First-principles data

According to PBEsol, ZnLa2MnO6 (R-3) has a D_calc of 7.090 g/cc, a ⟨dNN⟩ of 2.007 Å, a lattice constant a of 5.525 Å, a c lattice constant of 13.13 Å and a mean Zn-site bond distance (CN = 6) of 2.049 Å.
At the PBEsol level, Zn₃Au₂Sc₂ (C2/m, no. 12) (-1.2% biaxial strain in the (100) plane) shows a V/N of 17 A^3/atom.
According to LAK, Al₆CuTi₂Pt₃ (Cmmm, no. 65) has a density of electronic states g(E) within roughly 0.4 eV on either side of the Fermi level of 0.439 states/eV per atom.
As measured, CoPd3 (alloy, Fm-3m) has an ordered moment of 2 μB (for Co, neutron diffuse scattering). At the r2SCAN-L level, CoPd₃ (P6₃/mmc, no. 194) shows a density of electronic states g(E) within roughly 0.2 eV on either side of the Fermi level of 1.151 states/eV per atom, a spin polarization around the Fermi energy of -73.01 % and a maximum spin magnetic moment on a single atom of 2.164 Bohr magnetons.